Calculated properties

formula & space group & case & theory & remark & result & expt. \\
\hline
triclinic ordered Sn0.5Si0.5S0.25Se1.75 & P1 & - & PET-MAD-S 1.6 (machine-learned potential) & - & formation energy -0.5 eV per atom & - \\
monoclinic Na3BN2 & P2_1/c & neutral sodium vacancy (4-fold site), supercell size: 24 atoms & r2SCAN meta-GGA & - & mean radial shift ⟨Δr⟩ of the defect's first neighbours (negative if inward) 0.148 Å; maximum displacement of a host atom from its unrelaxed position 0.358 Å & - \\
Cd4Mg3HgS4Se4 & P3m1 & - & DFT (PBEsol) & - & volumetric mass density 4.707 g/cm3; mean NN distance 2.507 Å; a 8.361 Å; c 6.801 Å; mean separation ⟨d⟩ between magnesium and its 4 closest neighbors 2.525 Å; mean separation ⟨d⟩ between mercury and its 4 closest neighbors 2.620 Å & - \\
ZrTiGe2Si2 & C2 & (100) surface, 8.7 Å film & DFT-LDA & - & vacuum work function 4.3 eV & - \\
(001)-oriented bcc elemental iron surface & - & 5.7 Å thin film & DFT (PBE) & - & mean density of states in a window of roughly ±0.2 eV centred on E_F 1.373 states/eV per atom; spin polarization near E_F -68.38 %; maximum site-projected spin moment 2.924 μ_B & - \\
monoclinic ordered Si0.5Ge0.5 & Cm & neutral silicon vacancy (site 5 of 5), supercell size: 30 atoms & DFT (PBE) & - & mean radial shift ⟨Δr⟩ of the defect's first neighbours (negative if inward) -0.192 Å; maximum displacement of a host atom from its unrelaxed position 0.282 Å & - \\
trigonal ordered Mg0.5Cd0.25Zn0.25O & P3m1 & neutral zinc vacancy, supercell size: 32 atoms & DFT (PBEsol) & - & total spin moment m_s of the cell 2.002 μ_B; maximum site-projected spin moment 0.341 μ_B & - \\
1T-hafnium(IV) sulfide & - & two-dimensional (2D) nanosheet, 1-layer & r2SCAN+rVV10 & - & cleavage energy 0.3 J/m^2 & - \\
(100)-oriented tetragonal ordered Hf0.5Zr0.5C surface & P4/nmm & 9.8 Å thin film & DFT (PBEsol) & - & mean NN distance 2.222 Å; slab thickness d between the centres of the outermost atoms 8.048 Å; smallest interatomic separation 2.162 Å & - \\
barium gallium nitride (Ba3GaN3) & - & (0001) slab, thickness t ≈ 8 Å (ordered-cell indices), In substitution at the outermost Ga sites & DFT (PBE) & - & electron affinity (EA) 2.4 eV & - \\
(100)-oriented tetragonal Ni-Ag-In compound NiAgIn4 surface & I422 & 13.6 Å thin film & DFT (PBE) & - & vacuum work function 4.0 eV & - \\
FeSi-type RuSi & P213 & neutral Si vacancy, 32-atom cell, Si-rich & revTPSS & doubtful: it includes the strain energy of another functional's geometry & defect formation enthalpy ΔH_f 3.6 eV & - \\
monoclinic ordered Ga1.5Al0.5O3 & Cm & neutral oxygen vacancy (site 3 of 6), supercell size: 40 atoms & HSE06@PBE & - & theoretical max. energy gap near E_F 2.892 eV; theoretical occupied-unoccupied gap 2.892 eV & Ga1.5Al0.5O3 (alloy, monoclinic beta, C2/m): band gap = 5.15 eV (film, XPS energy loss onset) \\
GaAlO3 & R-3 & (11-20) surface, 9.9 Å film & DFT (PBEsol) & - & electron affinity (EA) 5.0 eV & - \\
(111)-oriented γ′-TaCo3 surface & - & 4.1 Å thin film & SevenNet-0 (machine-learned potential) & - & surface energy σ 2.0 J/m^2 & - \\
monoclinic cadmium tin oxide (CdSnO2) & Cm & - & DFT (PBEsol) & - & a 14.68 Å; b-axis length 5.536 Å; c 5.509 Å; volumetric mass density 5.948 g/cm3; mean NN distance 2.130 Å; β (conventional cell) 100.2 degrees & - \\
trigonal ordered HgSe0.5Te0.5 & P3m1 & neutral selenium on the mercury site (next to 1 Se and 3 Te), pure-element reservoirs, 36-atom supercell & vdW-DF & doubtful: it includes the strain energy of another functional's geometry & defect formation enthalpy ΔH_f 1.6 eV & - \\
cubic Zr4H7O & P-43m & neutral zirconium vacancy, supercell size: 24 atoms & DFT (PBE) & doubtful & mean density of states in a window of roughly ±0.4 eV centred on E_F 0.256 states/eV per atom & - \\
(11-20)-oriented WC-type niobium(III) nitride surface & - & 4.4 Å thin film & DFT-LDA & - & mean density of states in a window of roughly ±0.2 eV centred on E_F 0.866 states/eV per atom & - \\
orthorhombic carborundum (SiC) & Iba2 & - & GFN1-xTB (tight binding) & - & mixing enthalpy (reference states: Si and C, both in space group Ia-3) 186.3 meV atom⁻¹ & - \\
(100)-oriented orthorhombic ordered Ta0.5Nb0.5N surface & Imm2 & 8.8 Å thin film & DFT (PBE) & - & vacuum work function 3.8 eV & - \\
ordered GeSe0.25S0.75 & - & two-dimensional (2D) nanosheet & DFT (PBEsol) & - & valence band maximum below the vacuum level 4.8 eV & - \\
(001)-oriented gamma-aluminum trihydride surface & - & 8.6 Å thin film & DFT-LDA & - & electron affinity (EA) 3.8 eV & - \\
Sb2SeTe2 & - & two-dimensional (2D) nanosheet & DFT (PBEsol) & doubtful & valence band maximum below the vacuum level 5.5 eV & - \\
fully lithiated graphite (LiC6) & - & (10-10) face, 7.5 Å thin film & MS2 & - & theoretical band-gap energy 0.0 eV & bulk LiC6 (P6/mmm): band gap = 0 eV (a metal, no gap) \\
MnAuZn2 & P4/mmm & (110) surface, 3.9 Å film & DFT (PBEsol) & - & mean NN distance 2.635 Å; slab thickness d between the centres of the outermost atoms 2.482 Å; smallest interatomic separation 2.628 Å & - \\
tetragonal indium(II) telluride (InTe) & I4/mmm & phosphorus atom occupying a tellurium lattice site, 12.5% P-doped, under +1% (001) epitaxial strain & DFT-LDA & - & mean density of states in a window of roughly ±0.4 eV centred on E_F 0.356 states/eV per atom & - \\
rhombohedral Si2CGe & R3m & - & DFT (PBEsol) & - & mean density of states in a window of roughly ±0.2 eV centred on E_F 0.192 states/eV per atom & - \\
Si2GeSn & R3m & - & DFT (PBEsol) & - & formation energy 0.1 eV per atom & - \\
orthorhombic ordered Ta0.5Nb0.5P & Pmm2 & molybdenum atom occupying a tantalum lattice site, 1/8 substitution & DFT (PBEsol) & - & a 3.284 Å; b-axis length 3.308 Å; c 5.684 Å; average bond length at the dopant site (6 nearest neighbors) 2.490 Å; change in cell volume per atom -0.557 % & - \\
rhombohedral Li9PN2 & R-3m & - & DFT-LDA & - & average electron effective mass 0.36 m₀ & - \\
(110)-oriented D03 Mn3Ge surface & - & 8.0 Å thin film & DFT (PBEsol) & - & mean NN distance 2.422 Å; slab thickness d between the centres of the outermost atoms 6.423 Å; smallest interatomic separation 2.364 Å & - \\